Computed values

formula	space group	system	theory	remark	result	experiment
monoclinic rubidium silver chloride Rb2AgCl7	No. 12	-	PET-MAD-S 1.6 (machine-learned potential)	-	bulk modulus 13 GPa	-
rhombohedral strontium iron gold oxide Sr2FeAuO6	No. 148	-	PBEsol	not the ground state; doubtful: the moment doesn't fit the electron count, so bands are partly filled on this k-mesh	D(E) averaged from about 0.4 eV below to about 0.4 eV above EF 0.266 states/eV per atom; spin polarization around the Fermi energy -8.69 %; highest spin moment of any atom 2.621 μ_B	-
monoclinic Fe-Ir compound FeIr2	No. 11	neutral interstitial O atom (O_i), 24-atom host supercell	PBEsol	-	largest atomic shift in the host crystal 0.248 Å	-
tetragonal yttrium nickel copper phosphide Y2Ni4CuP3	No. 115	neutral Y vacancy defect (VY), 40-atom host supercell	SOGGA	-	D(E) averaged from about 0.4 eV below to about 0.4 eV above EF 0.556 states/eV per atom	-
rhombohedral AsP3	No. 160	Se-on-As substitution (SeAs), 1-in-16 replacement	HSE06+D3(BJ)	-	D(E) averaged from about 0.4 eV below to about 0.4 eV above EF 0.134 states/eV per atom	-
rhombohedral zirconium phosphide ZrP	No. 160	As-on-P substitution (AsP) (site 2 of 2), 1-in-14 replacement	OFR2	-	D(E) averaged from about 0.4 eV below to about 0.4 eV above EF 0.302 states/eV per atom	-
monoclinic Sr-Ag-In compound Sr2Ag2In	No. 15	(100) surface, 20.5-Å-thick slab	HSE06	-	D(E) averaged from about 0.2 eV below to about 0.2 eV above EF 0.466 states/eV per atom	-
YZr2N3	I4/mmm	P substituting for N (next to 1 Y and 5 Zr), 1 in 15	LDA	doubtful: it includes the strain energy of another functional's geometry	energy of substitution 3.1 eV	-
CoPt	R3m	(11-20) surface, 5.3 Å film	BEEF-vdW	-	D(E) averaged from about 0.2 eV below to about 0.2 eV above EF 1.205 states/eV per atom; spin polarization around the Fermi energy -49.18 %; highest spin moment of any atom 2.059 μ_B	-
hexagonal Sr-Cu-Ag-Zn compound Sr6CuAg5Zn6	No. 189	-	BEEF-vdW	doubtful: it includes the strain energy of another functional's geometry	formation energy from the elements -0.2 eV/atom	-
triclinic Cd4BeSeS4	No. 1	-	PBEsol	-	volume per atom 23 Å^3/atom	-
monoclinic Nb-V-Cr compound NbV2Cr	No. 12	-	HSE06	-	calculated bandgap 0.0 eV	-
MgNi2P2	I4/mmm	Pt substituting for Ni, 1 in 10	r2SCAN	-	energy of substitution 0.4 eV	-
rhombohedral RbClF6	No. 148	-	DD-RSH-CAM	-	calculated bandgap 7.0 eV	-
monoclinic iridium antimonide IrSb2	No. 14	(010) surface, 13.1-Å-thick slab	r2SCAN	-	E_surf 1.2 J m⁻²	-
tetragonal Mo-Co-Pt compound MoCo2Pt	No. 119	-	BLYP	-	D(E) averaged from about 0.2 eV below to about 0.2 eV above EF 1.125 states/eV per atom; mean Fermi speed 2.479 10⁵ m/s; spin polarization around the Fermi energy -31.48 %; highest spin moment of any atom 1.075 μ_B	-
monoclinic Sr-Au-Al compound Sr3Au4Al2	No. 12	(010) surface, 9.1-Å-thick slab	HISS	doubtful: it includes the strain energy of another functional's geometry	E_surf 0.8 J m⁻²	-
monoclinic Fe-Pd-Ni compound Fe3Pd4Ni2	No. 12	-	SevenNet-0 (machine-learned potential)	-	volume per atom 13 Å^3/atom	-
HfTiN2	P63/mmc	(11-20) surface, 4.6 Å film	HSE12	doubtful: it includes the strain energy of another functional's geometry	E_surf 2.8 J m⁻²	-
monoclinic Hf3S4Te2	No. 12	2D slab, 2 monolayers	LDA	-	D(E) averaged from about 0.2 eV below to about 0.2 eV above EF 0.164 states/eV per atom	-
trigonal tantalum carbide Ta2C	No. 162	(10-10) surface, 17.1-Å-thick slab	PET-OMat-S (machine-learned potential)	-	E_surf 3.1 J m⁻²	-
monoclinic In2Bi2Sb2Te9	No. 8	2D slab, 2 monolayers	rVV10	doubtful	ionization potential (IP) 5.3 eV	-
cubic magnesium mercury selenide Mg3HgSe4	No. 215	-	HSE06	-	density 4.530 g/cc; average nearest-neighbor distance ⟨dNN⟩ 2.586 Å; a-axis length 6.001 Å; average distance from Se to its 4 nearest neighbors 2.599 Å	-
tetragonal Fe-Ir-Co compound Fe2IrCo5	No. 139	-	r2SCAN	-	a-axis length 3.979 Å; unit cell dimension c 11.81 Å	-
monoclinic Ti-Pt-Zn compound Ti2Pt3Zn	No. 12	-	PBEsol	-	D(E) averaged from about 0.4 eV below to about 0.4 eV above EF 0.677 states/eV per atom; spin polarization around the Fermi energy -0.77 %; arithmetic mean of the Voigt and Reuss shear moduli 85.97 GPa; aggregate Young's modulus Y (VRH) 227.5 GPa; highest spin moment of any atom 0.380 μ_B; ν (Hill average) 0.323	-
tetragonal Cu2YLaO2Te2	No. 99	-	GW (G0W0@HSE06)	-	calculated largest eigenvalue gap in the neighborhood of the Fermi level 2.104 eV; calculated E_LUMO − E_HOMO 2.104 eV	-
Hf2Al5Ga	C222	-	MACE-MPA-0 (machine-learned potential)	-	bulk modulus 116 GPa	-
tetragonal Pt-Cu compound PtCu8	No. 139	-	r2SCAN	-	formation energy from the elements -0.1 eV/atom	-
body-centered tetragonal Sn	No. 139	(101) surface, 7.7-Å-thick slab	PBEsol	-	work function Φ 3.9 eV	Sn (white tin, I41/amd): work function 4.4 eV
orthorhombic rubidium nickel sulfide Rb2Ni3S4	No. 69	(110) surface, 10.0-Å-thick slab	r2SCAN	-	average nearest-neighbor distance ⟨dNN⟩ 2.407 Å; slab thickness between the outermost nuclei 8.372 Å; shortest interatomic distance 2.058 Å	-
monoclinic Sb2Te2Se	No. 8	-	rev-vdW-DF2	-	volume per atom 31 Å^3/atom	Sb2Te2Se (R-3m): volume 30.32 Å³/atom (302 K, diffraction)
rhombohedral Sc-Au-Ag-In compound Sc4AuAg2In	No. 166	neutral Au vacancy defect (VAu), 32-atom host supercell	AM05	-	D(E) averaged from about 0.4 eV below to about 0.4 eV above EF 0.996 states/eV per atom	-